DFT results

Compound & Symmetry & Functional & Result & experimental value \\
\hline
cubic Tc₂MnO₄ & Fd3̄m & r2SCAN+U & crystal density 6.40 g/cc; formation energy ΔEcp relative to the most competing phases 181 meV/atom; DOS(EF) 0.39 per eV per atom & - \\
PbSO4 & I-42m & DFT-r2SCAN & magnetization M 0.00 μB per atom & - \\
orthorhombic OsCrB₈ & P2₁2₁2 & DFT-PBE & calculated band gap Eg 0.00 eV & - \\
tetragonal ZnBaPF & P4/nmm & DFT-HSE06 & calculated minimum vertical gap between the valence and conduction bands 1.23 eV & - \\
monoclinic NiLi₂O₃ & C2/m & r2SCAN+U & decomposition energy per O₂ released 2.13 eV per molecule; relative mass loss Δm/m0 for the first O₂ release step 13.3 % & - \\
ZrNiAl-type AlPdY & - & DFT-r2SCAN & V/N 19.9 A^3/atom & - \\
orthorhombic Li₂B₂S₅ & Cmcm & DFT-r2SCAN & crystal density 1.82 g/cc; formation energy ΔEcp relative to the most competing phases 7 meV/atom; cohesive energy Ec 4.19 eV per atom & - \\
tetragonal silver antimony telluride & I4̄2d & r2SCAN+rVV10 & crystal density 7.52 g/cc; cohesive energy Ec 2.66 eV per atom; DOS(EF) 0.413 per eV per atom & AgSbTe2 (Fm-3m): density 7.12 g/cm³ (composition possibly Ag19Sb29Te52) \\
tetragonal Pb₂CdCa₃ & P4/nmm & DFT-r2SCAN & V/N 29.0 A^3/atom & - \\
infinite-layer FeCaO₂ & P4/mmm & DFT-r2SCAN & V/N 12.2 A^3/atom & volume 12.69 Å³/atom (diffraction) \\
CsSr2Cl5 & Imm2 & r2SCAN+rVV10 & formation energy from the elements -2.73 eV per atom & - \\
CeCo2Ni3 & Cmmm & DFT-r2SCAN & crystal density 8.84 g/cc; formation energy ΔEcp relative to the most competing phases 31 meV/atom; cohesive energy Ec 4.75 eV per atom; DOS(EF) 1.07 per eV per atom & - \\
trigonal ZrU₃P₂N₄ & P3̄m1 & DFT-r2SCAN & energy liberated by reaction with solid H2O 1.52 eV per molecule & - \\
BaHfCl6 & R-3 & DFT-PBE & V/N 32.7 A^3/atom & - \\
Au3SeCl & R3m & r2SCAN+rVV10 & calculated band gap Eg 2.05 eV & - \\
tetragonal PtZr₂ & I4/mcm & DFT-r2SCAN & magnetization M 0.00 μB per atom & - \\